First-principles data

Compound, Space group, Theory, Remark, Result, expt.
hcp gadolinium, -, PBEsol, -, C33 75.7 GPa; C44 20.7 GPa; C66 24.6 GPa, "C33 = 71.9 GPa (α, hcp, single crystal, 298 K, adiabatic), C44 = 20.7 GPa (α, hcp, single crystal, 298 K, adiabatic)"
α-thorium dicarbide, "C2/c, monoclinic", r2SCAN, -, V/N 16 Å3/atom, volume = 14.69 Å³/atom (diffraction)
ZrW2O8 (zirconium tungstate), "P2_13, cubic", vdW-DF-cx, -, C33 146 GPa; C44 25.0 GPa; C66 25.0 GPa, "C44 = 27.4 GPa (alpha, cubic, 300 K, resonant ultrasound)"
powellite (calcium molybdate), -, PBE+U, the highest of several in any direction, zone-centre longitudinal optic mode frequency 884 cm-1, -
CsCl-type cesium iodide, -, vdW-DF2, -, incompressibility 12 GPa, "bulk modulus = 12.47 GPa (CsCl structure, Murnaghan fit to 45 kbar, piston displacement compression)"
α-sodium metavanadate, -, BEEF-vdW, -, V/N 15 Å3/atom, NaVO3 (Cc): volume = 13.74 Å³/atom (diffraction)
In3CuK2Se6, "C2/c, monoclinic", LAK, -, enthalpy of formation -1.0 eV atom⁻¹, -
BaSO4 (barium sulfate), "Pnma, orthorhombic", optB86b-vdW, -, V/N 14 Å3/atom, volume = 14.44 Å³/atom (diffraction)